DFT results

At the HSE06@PBE level, tetragonal Al$_2$AsPO$_8$ in I$\bar{4}$ (+2.4% biaxial strain in the (001) plane) shows a calculated smallest direct gap of 6.597 eV. At the LAK level, orthorhombic GeSiO$_4$ in Pmma shows a calculated smallest direct gap of 4.657 eV. At the PBE+D3 level, orthorhombic InAl$_2$Sb$_3$ in Imm2 shows a calculated smallest direct gap of 0.584 eV. At the LDA level, β-GaSe in P6$_3$/mmc shows a calculated smallest direct gap of 0.818 eV. Experiment gives it a smallest direct gap of 1.97 eV (powder, diffuse reflectance). At the LAK level, Mg2ScPO2 in I4/mmm (at 4 GPa) shows a calculated smallest direct gap of 0.157 eV. According to HSE03, orthorhombic In$_4$PbI$_6$ in Pbam has a calculated smallest direct gap of 2.040 eV. According to GLLB-SC, cubic Cs$_2$AgBiBr$_6$ (-1.5% uniaxial strain along [111]) has a calculated smallest direct gap of 3.317 eV. When Cs2AgBiBr6 (Fm-3m) is measured, the smallest direct gap is 2.5 eV (film, optical absorption). At the revPBE level, trigonal MgSiNSb in P3m1 (+2% uniaxial strain along [0001]) shows a calculated smallest direct gap of 0.160 eV. At the LDA level, NaSbO3 in P4/mbm shows a calculated smallest direct gap of 1.774 eV. In experiments on NaSbO3 (ilmenite, R-3), the band gap is 3.6 eV. According to r2SCAN, CdZnTe2 in P3m1 has a calculated smallest direct gap of 1.222 eV. According to HSE06@PBE, Ge3Si3N8 in Pm has a calculated smallest direct gap of 4.665 eV. At the PBEsol level, orthorhombic Ba$_2$SrTi$_3$O$_9$ in Amm2 (-2.4% biaxial strain in the (001) plane) shows a calculated smallest direct gap of 2.211 eV. According to PBE+D3(BJ)+U, orthorhombic AgCu$_3$O$_2$ in Cmce (+1% biaxial strain in the (001) plane) has a calculated smallest direct gap of 0.563 eV. According to GW (G0W0@PBE), trigonal CdAs$_2$O$_6$ in P$\bar{3}$1m (+3% biaxial strain in the (0001) plane) has a calculated smallest direct gap of 3.413 eV. At the LDA level, monoclinic HfTi$_2$SiO$_8$ in Pm (+1.5% uniaxial strain along [010]) shows a calculated smallest direct gap of 1.722 eV. According to r2SCAN, a 2D form of AlN has a calculated smallest direct gap of 4.158 eV.